Task: estimate the r²SCAN+D3(BJ) result for monoclinic C8H4Cl2N2 (space group C2/c) (remark: doubtful: two programs disagree under rVV10).
Answer: unit-cell parameter a 3.803 Å
In the lab, it shows a = 3.828, b = 18.905, c = 10.887 Å (120 K, X-ray diffraction, on the paper's own axes).

Task: estimate the r2SCAN meta-GGA result for monoclinic Co2Ni2PdPt5 (space group P2/m) (uniaxial [100] strain of +2%).
Answer: unit-cell parameter a 4.703 Å, unit cell dimension b 2.694 Å, lattice parameter c 10.98 Å, calculated density 15.86 g/cm^3, average distance from each atom to its closest neighbor 2.628 Å and minimum first-shell coordination distance d_min of Ni 2.637 Å

Q: What does HSE06 hybrid DFT give for tetragonal Ba2BrGaO3 (space group P4/nmm)?
A: The unit-cell parameter a is 4.019 Å, the lattice parameter c is 16.79 Å, the calculated density is 5.785 g/cm^3, the average distance from each atom to its closest neighbor is 2.350 Å, the minimum first-shell coordination distance d_min of Ba is 2.696 Å and the maximum first-shell bond length around barium is 2.854 Å.

Q: What does DFT (PBEsol) give for MnTiF6 (space group P-1) (remark: doubtful)?
A: The unit-cell parameter a is 5.425 Å and the unit cell dimension b is 5.426 Å.

Task: estimate the r2SCAN meta-GGA result for rhombohedral KNbO6Sc2 (space group R3).
Answer: unit-cell parameter a 5.492 Å, lattice parameter c 14.79 Å, calculated density 4.100 g/cm^3 and average distance from each atom to its closest neighbor 2.055 Å

Q: What does r2SCAN meta-GGA give for Mg7MnO8 (space group P4/mmm) (+1% uniaxial strain along [110])?
A: The unit-cell parameter a is 4.252 Å, the lattice parameter c is 8.443 Å, the calculated density is 3.840 g/cm^3, the average distance from each atom to its closest neighbor is 2.093 Å, the minimum first-shell coordination distance d_min of O is 2.040 Å and the maximum first-shell bond length around oxygen is 2.182 Å.

Task: estimate the DFT (PBEsol) result for YAuO2 (space group P63/mmc).
Answer: unit-cell parameter a 3.533 Å, lattice parameter c 11.96 Å, calculated density 8.163 g/cm^3, average distance from each atom to its closest neighbor 2.071 Å, minimum first-shell coordination distance d_min of Y 2.265 Å and maximum first-shell bond length around yttrium 2.265 Å

Q: What does r2SCAN meta-GGA give for Sc4CSeS2 (space group P-1) (-2.4% biaxial strain in the (001) plane)?
A: The unit-cell parameter a is 7.008 Å, the unit cell dimension b is 7.091 Å, the lattice parameter c is 7.346 Å, the calculated density is 4.193 g/cm^3, the average distance from each atom to its closest neighbor is 2.435 Å and the minimum first-shell coordination distance d_min of C is 2.296 Å.

Q: What does r2SCAN meta-GGA give for Sc8Fe3RuPd4 (space group I4/mmm) (at 6 GPa)?
A: The unit-cell parameter a is 6.339 Å, the lattice parameter c is 12.61 Å, the calculated density is 6.907 g/cm^3, the average distance from each atom to its closest neighbor is 2.701 Å, the minimum first-shell coordination distance d_min of Sc is 2.665 Å and the maximum first-shell bond length around scandium is 3.357 Å.

Q: What does r2SCAN meta-GGA give for TiRuAl (space group Amm2) (+1.5% uniaxial strain along [001])?
A: The unit-cell parameter a is 7.958 Å, the unit cell dimension b is 5.199 Å, the lattice parameter c is 8.950 Å, the calculated density is 6.311 g/cm^3, the average distance from each atom to its closest neighbor is 2.580 Å and the minimum first-shell coordination distance d_min of Ti is 2.673 Å.

Task: estimate the r2SCAN meta-GGA result for W2MoCo3 (space group Pmm2) (-1.2% biaxial strain in the (010) plane).
Answer: unit-cell parameter a 2.639 Å, unit cell dimension b 3.599 Å, lattice parameter c 8.140 Å, calculated density 13.75 g/cm^3, average distance from each atom to its closest neighbor 2.529 Å and minimum first-shell coordination distance d_min of Mo 2.599 Å

Q: What does DFT (PBEsol) give for tetragonal O3W (space group P-42_1m)?
A: The unit-cell parameter a is 7.575 Å, the lattice parameter c is 3.880 Å, the calculated density is 6.918 g/cm^3 and the average distance from each atom to its closest neighbor is 1.788 Å.
When O3W (P21/c) is measured, the density is 7.16 g/cm³ (crystalline, approximate).